Calculated properties

ZrFe6Ge6 (P6/mmm) / r²SCAN / atomic volume 13.9 Å³ per atom; vs lab value: volume 13.59 Å³/atom (diffraction)
KLuTi2O6 (Amm2) / PBEsol+U / atomic volume 11.7 Å³ per atom
AlBSb2 (P-4m2) / MACE-MPA-0 (machine-learned potential) / atomic volume 23.8 Å³ per atom
Hg2SnSe4 (I-4) / PET-OMAD-S (machine-learned potential) / atomic volume 27.6 Å³ per atom; vs lab value: volume 27.55 Å³/atom (diffraction)
ordered In0.5Ga0.5P0.5As0.5 (P3m1), +0.75% axial strain in the [0001] direction / PET-OMAD-S (machine-learned potential) / atomic volume 24.2 Å³ per atom
Cu2Nb3S6Te (Amm2) / PET-OMAD-S (machine-learned potential) / atomic volume 18.3 Å³ per atom
ordered Na0.5Li0.5S (P-3m1) / GGA-PBEsol / atomic volume 19.0 Å³ per atom
VReS4 (P-3m1), external pressure of 0.5 GPa / rev-vdW-DF2 / atomic volume 16.8 Å³ per atom